Calculated properties

HSE predicts that Sr3Co2O6 (R-3c) has a calculated minimum vertical gap between the valence and conduction bands of 2.74 eV, a D_calc of 5.73 g/cm^3 and an energy relative to the most stable decomposition products of -4 meV atom⁻¹.
In the lab, Ba2WO5 (Pnma) shows a band gap of 3.9 eV (powder, UV-vis diffuse reflectance). HSE gives Ba2WO5 (P1) a calculated minimum vertical gap between the valence and conduction bands of 4.55 eV, a D_calc of 5.70 g/cm^3 and an energy relative to the most stable decomposition products of 84 meV atom⁻¹.
HSE gives InGeSe (R-3m) a calculated minimum vertical gap between the valence and conduction bands of 0.78 eV.
Experiment gives AlAs3Sr3 (orthorhombic) a density of 4.29 g/cm³ (200 K, from X-ray cell). HSE gives AlAs3Sr3 (Cmce) a calculated minimum vertical gap between the valence and conduction bands of 1.60 eV, a D_calc of 4.24 g/cm^3 and an energy relative to the most stable decomposition products of -41 meV atom⁻¹.
HSE gives LiBaN (Pnma) a calculated minimum vertical gap between the valence and conduction bands of 1.31 eV and a calculated band gap with SOC of 1.31 eV.
In the lab, CdSiAs2 (I-42d) shows a band gap of 1.55 eV and a density of 5.12 g/cm³ (chalcopyrite, 298 K, X-ray). HSE06+D3 predicts that chalcopyrite cadmium silicon arsenide has a calculated minimum vertical gap between the valence and conduction bands of 1.69 eV, a D_calc of 5.24 g/cm^3 and an energy relative to the most stable decomposition products of -45 meV atom⁻¹.
HSE predicts that AsMgNa (F-43m) has a calculated minimum vertical gap between the valence and conduction bands of 1.69 eV.
Experimentally, Ag2GeS3 (Cmc21) has a smallest direct gap of 2.13 eV (powder, UV-vis diffuse reflectance). HSE predicts that Ag2GeS3 (Cmc2_1) has a calculated minimum vertical gap between the valence and conduction bands of 1.83 eV.
HSE gives Ag2Br2HgTe (Cmc2_1) a calculated minimum vertical gap between the valence and conduction bands of 2.05 eV and a calculated band gap with SOC of 1.81 eV.
HSE gives Mn3GeO6 (R3) a calculated minimum vertical gap between the valence and conduction bands of 2.47 eV.
HSE gives CdIn4SSb4 (R3m) a calculated minimum vertical gap between the valence and conduction bands of 0.24 eV and a calculated band gap with SOC of 0.00 eV.
HSE predicts that AuI4In (P2_1/m) has a calculated minimum vertical gap between the valence and conduction bands of 2.90 eV and a calculated band gap with SOC of 2.47 eV.
r²SCAN gives KLiCdO2 (C2/m) a calculated minimum vertical gap between the valence and conduction bands of 1.72 eV.
HSE predicts that potassium yttrium carbonate (KY(CO3)2) (C2/c) has a calculated minimum vertical gap between the valence and conduction bands of 6.19 eV.
HSE gives As4SiSnZn2 (I-4) a calculated minimum vertical gap between the valence and conduction bands of 1.37 eV.
As measured, HLiO3PTl (C2) has a density of 4.91 g/cm³ (monoclinic, single crystal). HSE06+D3 gives HLiO3PTl (C2) a calculated minimum vertical gap between the valence and conduction bands of 5.28 eV, a D_calc of 5.14 g/cm^3 and an energy relative to the most stable decomposition products of 49 meV atom⁻¹.